Computed values

[HSE03] Nb2Hf2TiTaSi4 in No. 10: computed bandgap = 0.0 eV
[WC] AlAg2Li in No. 225: computed bandgap = 0.0 eV
[LAK] Pb4SbBiO in No. 107: computed bandgap = 0.0 eV
[HSE03] Ca3GeO in No. 74, +2.25% biaxial strain in the (001) plane: computed bandgap = 0.5 eV [lab value: Ca3GeO (Imma): optical gap = 0.8 eV (from a Tauc plot for a direct gap, at room temperature, by diffuse reflectance, on a pressed powder)]